{"formula": "hexagonal Fe7Ru", "sg": "#187", "case": "pressurized to 4 GPa", "xc": "rev-vdW-DF2", "remark": "doubtful", "density of electronic states g(E) within roughly 0.2 eV on either side of the Fermi level [states/eV per atom]": 1.161}
{"formula": "rhombohedral Sn2SiC", "sg": "#160", "xc": "optB88-vdW", "density of electronic states g(E) within roughly 0.2 eV on either side of the Fermi level [states/eV per atom]": 0.210, "average Fermi velocity [10⁵ m/s]": 3.706}
{"formula": "trigonal MnZnO2", "sg": "#156", "case": "+1.5% (0001) biaxial strain", "xc": "DFT-PBEsol", "density of electronic states g(E) within roughly 0.2 eV on either side of the Fermi level [states/eV per atom]": 0.119, "spin polarization P close to the Fermi level [%]": 79.21, "highest spin moment of any atom [Bohr magnetons]": 4.343, "strain energy per atom [meV per atom]": 2.569, "mean in-plane stress (negative in compression) [GPa]": 2.195}
{"formula": "rhombohedral Li2CuAlAs2", "sg": "#160", "case": "pressurized to 5 GPa", "xc": "DFT-PBEsol", "density of electronic states g(E) within roughly 0.2 eV on either side of the Fermi level [states/eV per atom]": 0.074}
{"formula": "tetragonal Fe2Ni2N", "sg": "#123", "xc": "DFT-PBEsol", "density of electronic states g(E) within roughly 0.2 eV on either side of the Fermi level [states/eV per atom]": 0.913, "spin polarization P close to the Fermi level [%]": -64.67, "highest spin moment of any atom [Bohr magnetons]": 3.061}
{"formula": "orthorhombic Mg3B5C", "sg": "#38", "xc": "AM05", "density of electronic states g(E) within roughly 0.2 eV on either side of the Fermi level [states/eV per atom]": 0.156}
{"formula": "bcc Fe", "sg": "Im-3m", "measured": "ordered moment = 2.2 μB (for Fe, neutron scattering)", "xc": "SCAN", "density of electronic states g(E) within roughly 0.2 eV on either side of the Fermi level [states/eV per atom]": 0.884, "average Fermi velocity [10⁵ m/s]": 4.029, "spin polarization P close to the Fermi level [%]": -61.29, "highest spin moment of any atom [Bohr magnetons]": 2.652}
{"formula": "tetragonal NaLiSc2Te4", "sg": "#123", "xc": "DFT-r2SCAN", "remark": "doubtful", "density of electronic states g(E) within roughly 0.2 eV on either side of the Fermi level [states/eV per atom]": 0.080}
{"formula": "CaCo2Ge2", "sg": "I4/mmm", "case": "on the lattice of CaPd2Ge2", "xc": "DFT-r2SCAN", "density of electronic states g(E) within roughly 0.2 eV on either side of the Fermi level [states/eV per atom]": 0.651, "spin polarization P close to the Fermi level [%]": -19.97, "highest spin moment of any atom [Bohr magnetons]": 0.901}
{"formula": "ordered W0.5Mo0.5S3", "case": "isolated sheet", "xc": "DFT-PBEsol", "density of electronic states g(E) within roughly 0.2 eV on either side of the Fermi level [states/eV per atom]": 0.320}
{"formula": "Sr2MoCrO6", "sg": "P4/mmm", "case": "-1% biaxial strain in the (001) plane", "xc": "DFT-PBE", "remark": "not the ground state", "density of electronic states g(E) within roughly 0.2 eV on either side of the Fermi level [states/eV per atom]": 0.349, "spin polarization P close to the Fermi level [%]": 41.84, "highest spin moment of any atom [Bohr magnetons]": 2.225}
{"formula": "monoclinic NbMoSe4", "sg": "#8", "case": "+0.75% strain applied along the [100] axis", "xc": "r²SCAN+D3(BJ)", "density of electronic states g(E) within roughly 0.2 eV on either side of the Fermi level [states/eV per atom]": 0.540, "strain energy per atom [meV per atom]": 0.090, "tension-positive uniaxial stress [GPa]": 0.340}